{"formula": "TaNb2P3 (tantalum niobium phosphide)", "sg": "Cc", "case": "(010) surface plane, 21.1 Å slab", "xc": "WC", "remark": "doubtful: it includes the strain energy of another functional's geometry", "surface energy per unit area [J m⁻²]": 2.7}
{"formula": "BiTaSe4 (bismuth tantalum selenide)", "case": "sheet", "xc": "GGA-PBEsol", "unit-cell edge length a [Å]": 3.549, "lattice parameter b [Å]": 6.780, "avg. NN distance r_NN [Å]": 2.617, "vertical distance between the top and bottom atoms [Å]": 3.458, "average nearest-neighbor distance around Bi (CN = 6) [Å]": 2.935}
{"formula": "HfPtS2Se2", "sg": "Pm", "case": "sheet, 1-layer slab", "xc": "rev-vdW-DF2", "formation energy [eV atom⁻¹]": -0.8}
{"formula": "Cd3Mg3SSe5", "sg": "P3m1", "case": "Se-site P (PSe) (site 2 of 5), 1 of 20 replaced", "xc": "RPBE", "remark": "doubtful: it includes the strain energy of another functional's geometry", "ΔE_sub [eV]": 2.0}
{"formula": "Ag-Cu-Sn compound AgCu2Sn", "sg": "Pmmn", "case": "(100) surface plane, 8.8 Å slab", "xc": "PET-MAD-S 1.6 (machine-learned potential)", "surface energy per unit area [J m⁻²]": 0.9}
{"formula": "W-Mo compound WMo", "sg": "Imma", "case": "(010) surface plane, 6.7 Å slab", "xc": "GGA-PBEsol", "surface energy per unit area [J m⁻²]": 3.4}
{"formula": "Ga5PAs4", "sg": "R3m", "case": "(11-20) surface plane, 6.0 Å slab", "xc": "GGA-PBEsol", "calculated energy gap [eV]": 0.2, "experiment": "bulk GaP0.2As0.8 (alloy, F-43m): band gap 1.65 eV (300 K, direct, electroreflectance)"}
{"formula": "caesium lead bromide (CsPbBr3)", "sg": "I4/mcm", "case": "neutral Br-site vacancy (VBr) (6-fold site), 30-atom host supercell", "xc": "GGA-PBEsol", "calculated largest energy gap near the Fermi level [eV]": 1.238, "calculated ε(lowest unoccupied) − ε(highest occupied) [eV]": 0.000}
{"formula": "Rh-Ag-Cu compound Rh3AgCu4", "sg": "P3m1", "xc": "GGA-PBEsol", "remark": "doubtful", "largest local spin magnetic moment μ_spin [Bohr magnetons]": 0.208}
{"formula": "HfTi5N6 (hafnium titanium nitride)", "sg": "C2/m", "case": "neutral H in an interstitial position (H_i), supercell size: 24 atoms, reference: pure elements", "xc": "r2SCAN meta-GGA", "remark": "doubtful: it includes the strain energy of another functional's geometry", "E_f [eV]": 2.2}
{"formula": "beta-gallium monoselenide", "sg": "P63/mmc", "case": "sheet, 3-layer", "xc": "PBE+D3(BJ)", "electron affinity (EA) [eV]": 4.0, "experiment": "GaSe (phase not stated): electron affinity 3.35 eV"}
{"formula": "Sn3GeO8", "sg": "Immm", "xc": "SevenNet-l3i5 (machine-learned potential)", "average volume per atom [Å^3/atom]": 12}
{"formula": "IrNiSi2 (iridium nickel silicide)", "sg": "Pmn21", "xc": "DFT-LDA", "remark": "doubtful: it includes the strain energy of another functional's geometry", "formation energy [eV atom⁻¹]": -0.7}
{"formula": "HfMoN2 (hafnium molybdenum nitride)", "sg": "P-6m2", "case": "(11-20) surface plane, 8.8 Å slab", "xc": "GGA-PBEsol", "workfunction [eV]": 4.1}
{"formula": "Mo3InSe3 (molybdenum indium selenide)", "sg": "P63/m", "xc": "AM05", "calculated ε(lowest unoccupied) − ε(highest occupied) [eV]": 0.000}
{"formula": "SrAlGeH", "sg": "P3m1", "case": "(11-20) surface, 8.5 Å film", "xc": "GGA-PBE", "electron affinity (EA) [eV]": 3.4}
{"formula": "ilmenite-type zinc tin trioxide", "xc": "GGA-PBE", "unit-cell edge length a [Å]": 5.378, "c-axis length [Å]": 14.29, "experiment": "a = 5.284, c = 14.091 Å (ilmenite, powder X-ray diffraction)"}
{"formula": "Sr-Cd compound SrCd", "sg": "Pm-3m", "case": "(110) surface plane, 16.9 Å slab", "xc": "WC", "remark": "doubtful: it includes the strain energy of another functional's geometry", "surface energy per unit area [J m⁻²]": 0.6}
{"formula": "Pd-Ni-Au compound PdNiAu2", "sg": "P4/mmm", "case": "(110) surface plane, 6.2 Å slab", "xc": "GGA-PBE", "electronic DOS in a window of about ±0.2 eV centered on the Fermi energy [states/eV per atom]": 1.282, "near-E_F spin polarization [%]": -69.51, "largest local spin magnetic moment μ_spin [Bohr magnetons]": 0.683}
{"formula": "ScNbS2Se2", "sg": "P3m1", "case": "Se-site As (AsSe) (next to 3 Nb), 1 of 8 replaced", "xc": "PBE+D3(BJ)", "unit-cell edge length a [Å]": 3.497, "c-axis length [Å]": 11.44, "average bond length at the dopant site (3 nearest neighbors) [Å]": 2.625, "atomic volume change ΔΩ/Ω_0 [%]": -0.528}
{"formula": "sodalite-type magnesium monoxide", "xc": "SevenNet-l3i5 (machine-learned potential)", "formation energy [eV atom⁻¹]": -2.6, "experiment": "MgO (fcc, Fm-3m): formation enthalpy -143.84 kcal/mol, or -3.1188 eV/atom (298 K)"}
{"formula": "Ti2CO", "sg": "R-3m", "case": "(10-10) surface plane, 3.5 Å slab", "xc": "MACE-MPA-0 (machine-learned potential)", "surface energy per unit area [J m⁻²]": 2.3}
{"formula": "TaWN2 (tantalum tungsten nitride)", "sg": "Imm2", "case": "neutral antisite Ta on the W sublattice (TaW), supercell size: 32 atoms, reference: pure elements", "xc": "GGA-PBE", "E_f [eV]": -2.1}
{"formula": "Sc3In2N5", "sg": "I4/mmm", "case": "(110) surface, 9.1 Å film", "xc": "GGA-PBEsol", "ionisation energy [eV]": 4.2}
{"formula": "spinel ZnGa2O4", "sg": "Fd-3m", "xc": "GGA-PBEsol", "Γ-point frequency of the computational cell's topmost phonon branch [1/cm]": 685.5}
{"formula": "KSr2AsI2", "sg": "P-6m2", "xc": "RPBE+D3", "calculated energy gap [eV]": 1.3}
{"formula": "griceite (lithium fluoride)", "case": "neutral F-site vacancy (VF), 32-atom host supercell", "xc": "HSE06@PBE", "calculated largest energy gap near the Fermi level [eV]": 7.023, "calculated ε(lowest unoccupied) − ε(highest occupied) [eV]": 2.338, "total spin moment per cell [Bohr magnetons]": 1, "largest local spin magnetic moment μ_spin [Bohr magnetons]": 0.025, "experiment": "undoped LiF (Fm-3m): optical gap 12.61 eV (at an unstated temperature)"}
{"formula": "MgCd3F8 (magnesium cadmium fluoride)", "sg": "Pm-3m", "xc": "GGA-PBEsol", "density ρ [g cm⁻³]": 5.757, "avg. NN distance r_NN [Å]": 2.231, "unit-cell edge length a [Å]": 5.291, "average nearest-neighbor distance around Cd (CN = 8) [Å]": 2.323, "average nearest-neighbor distance around Mg (CN = 8) [Å]": 2.200}
{"formula": "Hf2Sn2S3Se5", "sg": "Pm", "case": "Te substituting for Se (site 2 of 5), 1 in 10", "xc": "PBE+D3(BJ)", "remark": "doubtful", "ΔE_sub [eV]": 0.6}
{"formula": "Rh-Pt compound RhPt", "sg": "R-3m", "case": "(11-20) surface plane, 6.8 Å slab", "xc": "RPBE", "workfunction [eV]": 4.8}
{"formula": "rocksalt magnesium monosulfide", "case": "(001) surface plane, 7.8 Å slab", "xc": "GGA-PBE", "electron affinity (EA) [eV]": 2.8}
{"formula": "InGaAs2", "sg": "P3m1", "case": "(11-20) surface, 8.3 Å film", "xc": "GGA-PBE", "calculated direct band gap [eV]": 1.270, "experiment": "bulk Ga0.5In0.5As (alloy, F-43m): band gap 0.75 eV"}